According to r2SCAN meta-GGA, the Ag-Cu-Sn compound AgCuSn (space group I4mm, tetragonal) has an elastic constant C33 of 155.6 GPa, an elastic constant C44 of 31.18 GPa and a Poisson's ratio (Hill average) of 0.437.

At the PET-OMAD-S+D3(BJ) (machine-learned potential) level, silicon monotelluride (space group Cmc2_1, orthorhombic) (-3% biaxial strain in the (010) plane, other dimensions held) (remark: doubtful: it relaxed to a cell whose proportions differ from the given one's by over 8%) shows a lowest optical phonon at the zone centre (negative if imaginary) of 72.80 cm⁻¹.

According to rev-vdW-DF2, N (space group C2/c) (-1% uniaxial strain along [001]) has a mean transverse strain of 0.411 %.

Experimentally, SiO2 (P3221) at ambient pressure has a volume of 12.56 Å³/atom (diffraction). At the Vashishta (force field) level, alpha-quartz SiO2 (space group P3221) (at 12 GPa) shows a volume of 10 Å³ per atom.

According to DFT (PBEsol), barium calcium bromide (BaCa2Br6) (space group P-31m, trigonal) (+2.4% uniaxial strain along [0001]) (remark: without LO-TO splitting) has a highest zone-center phonon of 213 cm⁻¹.

According to PET-MAD-S 1.6 (machine-learned potential), the Pd-Al-In compound Pd9AlIn2 (space group Immm, orthorhombic) (+0.8% biaxial strain in the (001) plane) has an energy relative to the unstrained cell of 1.098 meV/atom and a mean in-plane stress, positive in tension of 1.346 GPa.

According to r2SCAN meta-GGA, the Cr-Mo-Rh-Pt compound CrMo2Rh6Pt3 (space group C2/m, monoclinic) has a volume of 14 Å³ per atom.

According to HSE12, yttrium rhodium selenide (YRhSe) (space group F-43m, cubic) has a theoretical band gap of 0.3 eV.

In experiments on Cd0.8Zn0.2O (alloy, Fm-3m), the optical gap is 2.52 eV (film, Optical gap). At the HSE06 hybrid DFT level, ordered Cd0.8Zn0.2O (space group I4, tetragonal) shows a theoretical band gap of 1.1 eV.

According to rVV10, TlGaSSe (space group P63mc) (+1.2% biaxial strain in the (0001) plane) has a lattice constant a of 3.969 Å, a lattice constant c of 16.11 Å, a density of 5.820 g/cm³, a mean distance to the nearest neighbour of 2.590 Å, a shortest distance from Tl to its first shell of neighbours of 2.690 Å and a longest distance from Tl to its first shell of neighbours of 2.730 Å.

At the DFT (PBEsol) level, the Mo-Ni compound MoNi5 (space group P-62m, hexagonal) (remark: without LO-TO splitting) shows a highest zone-center phonon of 299 cm⁻¹.

According to DFT (PBEsol), Rb2LiTeF (space group P4/mmm, tetragonal) has a volume of 28 Å³ per atom.

According to mBEEF, scandium zirconium tin nitride (ScZrSnN) (space group P6_3mc, hexagonal) (remark: doubtful: it includes the strain energy of another functional's geometry) has a formation energy of -1.3 eV per atom.

At the r2SCAN meta-GGA level, CsRbH2S2 (space group Pm) (+0.75% biaxial strain in the (100) plane) shows a lowest optical phonon at the zone centre (negative if imaginary) of 29.25 cm⁻¹.

At the DFT (PBEsol) level, Zr3Si4C7 (space group R3m, rhombohedral) shows a formation energy of 0.0 eV per atom.

At the r2SCAN meta-GGA level, ordered K0.5Na0.5AuS (space group Amm2, orthorhombic) (remark: without LO-TO splitting) shows a highest zone-center phonon of 328 cm⁻¹.

According to WC, Mg6CdO7 (space group R-3m) has a volume of 10 Å³ per atom.

At the r2SCAN meta-GGA level, CuMnCo2Sc2Ge4 (space group C222, orthorhombic) shows a density of states within about 0.2 eV of the Fermi level of 0.473 states/eV per atom, a spin polarisation near the Fermi level of -14.91 % and a largest spin moment on one atom of 3.358 μB.

At the r2SCAN meta-GGA level, CsLi2BiBr6 (space group R-3) (+1% biaxial strain in the (10-10) plane) shows a static dielectric constant of 10.

At the mBJ level, ordered Ga0.4Al0.6P0.6As0.4 (space group Imm2, orthorhombic) (remark: doubtful) shows an electron effective mass of 0.41 electron masses.

According to HSE06 hybrid DFT, Ti2Si2TeSe (space group P4mm) (on the lattice of Zr2Si2TeSe) has a theoretical band gap of 0.0 eV.

According to HSE06 hybrid DFT, Ag2CaSnCl6 (space group R3) (on the lattice of Ag2PbSnCl6) has a theoretical smallest direct gap of 4.530 eV.

At the DFT (PBEsol) level, MnSnNi10 (space group C2/m) (remark: without LO-TO splitting) shows a highest zone-center phonon of 304 cm⁻¹.

According to optB86b-vdW, Tl3SbS3 (space group Cm, monoclinic) (remark: doubtful: it includes the strain energy of another functional's geometry) has a formation energy of 0.0 eV per atom.